Calculated properties

Calculations on FeAl (space group Pm-3m) (+2.4% biaxial strain in the (001) plane) with DFT-PBEsol yield a mean atomic volume of 12 Å^3/atom. Measurements on unstrained FeAl (Pm-3m) find a volume of 12.32 Å³/atom (diffraction).
Calculations on Cd5S4Se (space group No. 160) (at 4 GPa) with DFT-PBE yield a mean atomic volume of 25 Å^3/atom.
With DFT-PBE, we obtain for hcp silver ((0001) in-plane biaxial strain of -2%) a mean atomic volume of 18 Å^3/atom. As measured, unstrained Ag (P63/mmc) has a volume of 17.81 Å³/atom (diffraction).
With PBE+D3(BJ), we obtain for SnSTe (space group No. 164) a mean atomic volume of 27 Å^3/atom.
With SevenNet-0 (machine-learned potential), we obtain for Ni3Pd3Al2 (space group R3m) (at 20 GPa) a mean atomic volume of 12 Å^3/atom.
With MACE-MPA-0+D3(BJ) (machine-learned potential), we obtain for AlSi2NbO8 (space group No. 119) a mean atomic volume of 10 Å^3/atom.
With DFT-PBE, we obtain for Cs2TaNbS6 (space group Fm-3m) a mean atomic volume of 24 Å^3/atom.
Calculations on TiFe (space group Pm-3m) with TPSS yield a mean atomic volume of 13 Å^3/atom. Experiment gives it a volume of 13.18 Å³/atom (diffraction).
Calculations on Pb5Si3C2 (space group No. 8) with DFT-r2SCAN yield a mean atomic volume of 24 Å^3/atom.
Calculations on In4SbAs3 (space group No. 215) with GFN1-xTB (tight binding) yield a mean atomic volume of 30 Å^3/atom.
With MACE-MPA-0 (machine-learned potential), we obtain for Rb3NbO8 (space group I-42m) a mean atomic volume of 18 Å^3/atom.
With DFT-r2SCAN, we obtain for HgZnSe2 (space group P3m1) (+0.8% biaxial strain in the (10-10) plane) a mean atomic volume of 26 Å^3/atom.